First-principles data

Si2As3PO14 (No. 1), +1% biaxial strain in the (001) plane | PET-OMAD-S (machine-learned potential) | volume 11 Å³/atom
4H-CdI2 (No. 186) | PBE+D3(BJ) (remark: without LO-TO splitting) | top zone-centre optical mode 145 1/cm
TiZrS4 (No. 115), at 2 GPa | RPBE | calculated energy gap 0.3 eV
HfNb2C3 (C2/m), C2/m order with 39% unlike pairs | LDA (VWN) (remark: doubtful: it includes the strain energy of another functional's geometry) | configurational energy relative to the ordered C2/m structure containing 44% unlike pairs 5.225 meV/atom
Ga7N2P5 (No. 160), +1.5% biaxial strain in the (0001) plane | DFT-PBEsol | strain energy per atom 4.839 meV/atom | half-trace of the in-plane stress tensor (compression negative) 2.926 GPa
MgCdSSe (No. 156), +0.5% biaxial strain in the (11-20) plane | DFT-PBE | volume 26 Å³/atom
Ca3PSb (Pmm2), -0.75% biaxial strain in the (010) plane | DFT-PBE | calculated smallest direct gap 0.428 eV
Pt3Pd3GeSi2 (P-62m) | PET-OMat-S (machine-learned potential) | C44 63.51 GPa | Hill-averaged Poisson ratio 0.379 | longitudinal sound speed in the polycrystalline material 4.398 km s⁻¹ | transverse sound velocity vt of the polycrystalline aggregate 1.943 km s⁻¹ | Debye temperature from elastic wave velocities 263.8 K
SiGe (No. 187) | DFT-PBE | lattice constant a 3.948 Å | length of lattice vector c 13.04 Å | theoretical density 3.802 g/cm3 | mean NN distance 2.418 Å | minimum distance from Si to its nearest neighbors 2.391 Å | d_max from Si to its first coordination shell 2.436 Å
BiSbSeTe2, atomically thin sheet | DFT-PBE | lowest Γ-point phonon frequency excluding acoustic modes (imaginary reported as negative) 35.47 1/cm
BN (No. 187), +1.5% biaxial strain in the (0001) plane | GFN1-xTB (tight binding) | volume 10 Å³/atom [experimental value: unstrained BN (F-43m): volume 5.91 Å³/atom (diffraction)]
Mn2Ta2O7 (Fd-3m), spins ferromagnetic | DFT-r2SCAN | highest spin moment of any atom 4.617 μB